MgLa₂S₄ [Fd-3m, #227], at 3 GPa by DFT-PBEsol (remark: without LO-TO splitting) -> ω_max(Γ) 319 cm^-1
In₂Al₃As₅ [C2, #5], +2% biaxial strain in the (001) plane by HSE06@PBE -> calculated direct gap E_g,dir 1.182 eV
antifluorite disodium selenide by DFT (LDA) -> ρ_calc 2.816 g/cm3, mean distance to the closest neighbouring atom 2.882 Å, unit-cell parameter a 6.655 Å, average nearest-neighbor distance at the 4-coordinate Na site 2.882 Å [experiment: density 2.625 g/cm³ (283 K), a = 6.81 Å (fluorite, X-ray diffraction)]
AlN [F-43m] by DFT-HSE06 -> calculated direct gap E_g,dir 5.511 eV [experiment: AlN (F-43m): smallest direct gap 5.93 eV (film, spectroscopic ellipsometry)]
SiGe₂P₄ [P2₁/m, #11] by DFT-PBEsol -> ρ_calc 3.146 g/cm3, mean distance to the closest neighbouring atom 2.288 Å, unit-cell parameter a 9.758 Å, lattice parameter b 3.762 Å, length of lattice vector c 9.773 Å, cell angle beta (conventional cell) 119.0 degrees
InGa₂AlSe₄ [P3m1, #156], +1% biaxial strain in the (0001) plane by PBE+D3(BJ) -> calculated E_gap 0.65 eV
Cd₂HgTe₃ [P3m1, #156] by DFT-r2SCAN -> Hill shear modulus 14.00 GPa, E_Hill 37.63 GPa, elastic constant C11 63.06 GPa, elastic constant C12 31.02 GPa, elastic constant C13 26.86 GPa
W₆PtAl [Pm-3, #200], +1% biaxial strain in the (001) plane by EAM (force field) -> average volume per atom 16.9 Å³/atom